Experimentally, HgO (Pnma) has a band gap of 2.2 eV (at an unstated temperature). According to vdW-DF-C09, HgO (space group P3221) has a calculated band gap of 0.37 eV.

According to HSE06@PBE, zinc-blende GeC (space group F-43m) (-2.25% biaxial strain in the (110) plane) has a calculated band gap of 2.10 eV.